Simulation summary

| Crystal | Symmetry | Case | Method | Remark | Result | experiment |
|---|---|---|---|---|---|---|
| Mn3Fe4(110) | C2/m | 3.8-Å-thick slab | PBEsol+DMFT | - | largest lasting magnetic moment of any d shell in the paramagnetic regime 2.706 μB; max. d-shell μ_inst 3.119 μB | - |
| TiNb2TaC4 | P4/mmm | W_{Ti} center, with 12.5% tungsten | PBEsol | - | density of states within about 0.4 eV of the Fermi energy 0.336 states/eV per atom | - |
| aluminum diboride | - | (10-11) thin film, ca. 10 Å thick, outermost aluminum exchanged for indium | HSE06 | doubtful | work function φ 3.20 eV | - |
| TaMoS2Se2 | P2/m | isolated sheet, 2L | r²SCAN+D3(BJ) | - | cleavage energy 0.48 J/m^2 | - |
| BaPd2Ga(11-20) | R-3m | 8.8-Å-thick slab | HSE06 | doubtful: it includes the strain energy of another functional's geometry | surface energy σ 0.79 J/m^2 | - |
| HfZrZn2 | P4/mmm | - | HSE06 | - | calculated E_gap (HOMO-LUMO) 0.000 eV | - |
| MnFe(11-20) | P-6m2 | 7.3-Å-thick slab | PBEsol | doubtful | surface energy σ 3.51 J/m^2 | - |
| Mg9InGa2 | P4/mmm | Ge_{Ga} center, with 12.5% germanium | HSE03 | - | density of states within about 0.4 eV of the Fermi energy 0.359 states/eV per atom | - |
| Nb4WGe3(101) | I4/mcm | 11.4-Å-thick slab | vdW-DF2 | doubtful: it includes the strain energy of another functional's geometry | surface energy σ 1.36 J/m^2 | - |
| USbTe(100) | P4/nmm | 8.5-Å-thick slab | PBEsol | - | mean nearest-neighbour (NN) spacing 3.033 Å; height difference between the highest and lowest nuclei in the film 6.709 Å; shortest interatomic distance d_min 2.995 Å | - |
| UPdSn(10-10) | P63/mmc | 8.5-Å-thick slab | PBEsol+D3(BJ) | - | density of states within about 0.2 eV of the Fermi energy 1.640 states/eV per atom; spin polarisation near the Fermi level 63.00 %; maximum site-projected spin moment 2.168 μB | - |
| IrCo3Ag3Cu | P-4m2 | Ir_{Cu}^0 center, 32-atom cell, chemical potentials of the pure elements | PET-OMat-S (machine-learned potential) | - | E_f 0.11 eV | - |
| ScTiIrNi(110) | F-43m | 6.6-Å-thick slab | LDA | - | density of states within about 0.2 eV of the Fermi energy 0.887 states/eV per atom | - |
| TiW3(010) | Immm | 6.6-Å-thick slab | r2SCAN | - | calculated bandgap energy 0.00 eV | - |
| NiGaO3 | - | (001) thin film, ~9 Å thick ({0001} of the parent hexagonal lattice), outermost Ga replaced by In | SCAN+rVV10 | - | ionisation energy 4.46 eV | - |
| Mo2V2S5Te3 | P3m1 | neutral V-on-Mo antisite (next to 6 Te), 36-atom cell | rVV10 | - | density of states within about 0.4 eV of the Fermi energy 0.490 states/eV per atom; spin polarisation near the Fermi level -20.60 %; total magnetization of the cell 5.412 μB; maximum site-projected spin moment 0.732 μB | - |
| M'-yttrium tantalate | P2/c | - | PBEsol | - | unit-cell edge length a 5.100 Å; lattice constant b 5.419 Å; unit cell dimension c 5.284 Å | a = 5.109, c = 5.296 Å (powder, synchrotron X-ray diffraction, on the paper's own axes) |
| thallium nickelate(001) | Pnma | 5.2-Å-thick slab | r2SCAN | - | ionisation energy 6.20 eV | - |
| In2Se3S2 | Cm | - | HSE06+D3(BJ) | - | calculated bandgap energy 1.40 eV | - |
| Ca5Mg4Al | P4/mmm | Ca_{Al}^0 center, 40-atom host supercell | PBEsol | - | density of states within about 0.4 eV of the Fermi energy 0.780 states/eV per atom | - |
| Cs2AuBi | Cmcm | Sb_{Bi} center, 1 of 8 replaced | HSE06 | doubtful: it includes the strain energy of another functional's geometry | energy of substitution -0.29 eV | - |
| TiO2(B) | C2/m | Zr substituting for Ti (6-fold site), 1 in 12 | LDA | - | calculated widest band gap in the vicinity of the Fermi level 2.747 eV; calculated E_gap (HOMO-LUMO) 2.747 eV | TiO2 (TiO2 (B), C2/m): band gap = 3.0 eV (n-type) |
| Cs2NaScH6 | - | (110) thin film, ca. 9 Å thick, outermost hydrogen exchanged for fluorine | HSEsol | - | CBM depth below vacuum 1.86 eV | - |
| Ag2HgSiSeTe3 | Cm | - | HSE06 | - | calculated bandgap energy 0.85 eV | - |